First-principles data

With HSE06, we obtain for trigonal Th2ZrO6 (P-3m1, no. 164) a calculated direct band gap of 5.51 eV.
With r²SCAN+rVV10, we obtain for trigonal BeSnF4 (P3, no. 143) a calculated direct band gap of 4.84 eV.
Calculations on tetragonal BaF2 (P4/nmm, no. 129) with HSE06 yield a calculated direct band gap of 8.43 eV. In experiments on BaF2 (Fm-3m), the smallest direct gap is 11.0 eV (far-UV reflectance).
Calculations on tetragonal CuGa2AsS2 (I-4m2, no. 119) with r2SCAN yield a calculated direct band gap of 0.38 eV.
With HSE06, we obtain for orthorhombic SrTiSiO5 (P212121, no. 19) a calculated direct band gap of 4.74 eV and a density of 3.84 g/cm3.
With HSE06, we obtain for rhombohedral K2SiTeO6 (R3, no. 146) a calculated direct band gap of 5.33 eV.
With HSE06, we obtain for Li2CaAl2O2N2 (P42/m) a calculated direct band gap of 5.17 eV, a density of 2.93 g/cm3 and a formation energy ΔEcp relative to the most competing phases of 38 meV atom⁻¹.
Calculations on rhombohedral Gd2VO2Se2 (R-3m, no. 166) with HSE06 yield a calculated direct band gap of 2.69 eV and a calculated band gap with SOC of 2.44 eV.
Calculations on tetragonal NaLiMgSnSe4 (I-4, no. 82) with HSE06 yield a calculated direct band gap of 2.95 eV and a calculated band gap with SOC of 2.86 eV.
With HSE06, we obtain for BiO(NO3) (P21/c) a calculated direct band gap of 4.30 eV and a calculated band gap with SOC of 3.84 eV.
Calculations on monoclinic MnTi3O8 (P2/m, no. 10) with r²SCAN+U yield a calculated direct band gap of 1.75 eV.
Calculations on orthorhombic LuScAl2O6 (Pmn21, no. 31) with HSE06 yield a calculated direct band gap of 6.97 eV, a density of 6.40 g/cm3 and a formation energy ΔEcp relative to the most competing phases of 38 meV atom⁻¹.